First-principles data

Ba$_3$Sn$_2$O$_7$ (space group I4/mmm, no. 139) by HSE06 hybrid DFT -> HSE06 conduction-band complexity factor 1, m$_e$* (HSE06, lightest direction) 0.32 mₑ, HSE06 electron effective mass along the heaviest direction 0.59 mₑ, smallest HSE06-calculated vertical energy difference between the electron band and the next band near the CB edge 1.83 eV, assured N$_v$*K* for electrons (HSE06) 1, assured m*$_{DOS}$,e (HSE06) 0.38 mₑ
BaTl$_2$Sb (space group P4/mmm, no. 123) by r²SCAN+rVV10 -> net magnetic moment μ 0.00 μB/atom
Sr2AuN (space group Cmcm) by r2SCAN meta-GGA -> equilibrium crystal shape (ECS) elongation 1.16, flatness of the equilibrium crystal shape 1.112, percentage of total facet area from the dominant form in the equilibrium morphology 37 %, Wulff-shape surface energy Σγ_hkl A$_{hkl}$/ΣA_hkl 0.56 J m⁻², nanoparticle formation energy (size 5 nm) -0.634 eV atom⁻¹, Wulff crystal sphericity 0.87
Ti$_4$SnO$_{10}$ (space group P$\bar{1}$, no. 2), gap: HSE06, wavelength: 589, thickness: 500 by r²SCAN+rVV10 with independent particles and HSE06's gap, at 589 nm -> refractive index at 589 nm (for photon energies below the direct gap) 2.42, birefringence at 589 nm (if below the direct band gap) 0.196
Cd2SbI (space group Pna21) by r²SCAN+rVV10 -> volume 37.1 Å3/atom
V3SiC2 (space group P63/mmc), interstitial Cl by r2SCAN meta-GGA -> Cl binding energy (one added atom) -3.55 eV, ΔV on adding one Cl atom 21.9 Å^3, change in total cell magnetisation on addition of one chlorine atom 5.36 μ_B
Pa$_3$Pd$_7$P$_4$ (space group C2/m, no. 12) by r2SCAN meta-GGA -> G 29 GPa, modulus of elasticity in tension 82 GPa
V$_6$CoGe (space group Pm$\bar{3}$, no. 200) by r2SCAN meta-GGA -> volume 12.8 Å3/atom
tetragonal CuAg2PTe4 (space group I-4), neutral copper vacancy, Cu-rich limit by r²SCAN+rVV10 -> defect formation energy 0.09 eV
Nd$_2$Ga$_2$Se (space group R$\bar{3}$m, no. 166) by r2SCAN meta-GGA -> bulk modulus B$_0$ 73 GPa
cinnabar (HgS) by the Wannier-Mott model (on r²SCAN's masses and permittivity) (remark: by the Wannier-Mott model) -> calculated exciton binding energy E$_b$ accounted for in the optical band gap 0.09 eV
Ir2Si (space group Pnma), dilute Cu solute by r2SCAN meta-GGA -> Cu solution energy E$_{sol}$ 0.39 eV, heat of solution of copper at its solubility limit 0.39 eV, volume change per Cu solute atom -1.4 Å^3, enthalpy of solution at saturation relative to that from the pure element 0.00 eV
BaIn2P2 (space group P21/m), (001) surface by the study of adsorption in HSE06+D4 (starting from r²SCAN+rVV10's structures) -> HSE06-D4 adsorption energy of CO -0.30 eV
SrMg15Te8S8 (space group C2) by HSEsol -> net magnetic moment μ 0.00 μB/atom
GaGeTe (space group P-3m1) by HSE06+D3 -> calculated electronic band gap 1.24 eV
MnGe$_2$S$_4$ (space group R$\bar{3}$m, no. 166) by r²SCAN+rVV10 -> volume 18.8 Å3/atom
cubic Laves phase YCo$_2$ (space group Fd$\bar{3}$m, no. 227) by r2SCAN meta-GGA -> volume 15.4 Å3/atom; vs lab value: volume 15.65 Å³/atom (diffraction)
VMoC (space group P3m1, no. 156), $\mathrm{Cl_{i}}$ center by r2SCAN meta-GGA (remark: with the framework broken) -> Cl binding energy (one added atom) -4.08 eV
Cu$_2$Cd Laves phase (space group P6$_3$/mmc, no. 194), (0001)-oriented surface, slab: large by r2SCAN meta-GGA -> S adsorption energy (r2SCAN) -1.79 eV
Y$_4$ZrN$_5$ (space group I4/m, no. 87) by r2SCAN meta-GGA -> equilibrium crystal shape (ECS) elongation 1, flatness of the equilibrium crystal shape 1.04, percentage of total facet area from the dominant form in the equilibrium morphology 66 %, Wulff-shape surface energy Σγ_hkl A$_{hkl}$/ΣA_hkl 1.21 J m⁻², nanoparticle formation energy (size 5 nm) -1.809 eV atom⁻¹, Wulff crystal sphericity 0.81
PdW$_7$Se$_{16}$ (space group P1, no. 1) by r²SCAN+rVV10 -> volume 21.0 Å3/atom
NbNi$_2$ (space group Fd$\bar{3}$m, no. 227) by r2SCAN meta-GGA -> formation energy per atom -0.20 eV atom⁻¹
Ti$_3$Si (space group P4$_2$/n, no. 86) by r2SCAN meta-GGA -> mean E$_{vac}$ for a set of vacancies 2.63 eV
Lu2IrGa8 (space group P4/mmm), (113) surface by r2SCAN meta-GGA -> surface energy γ 1.10 J m⁻²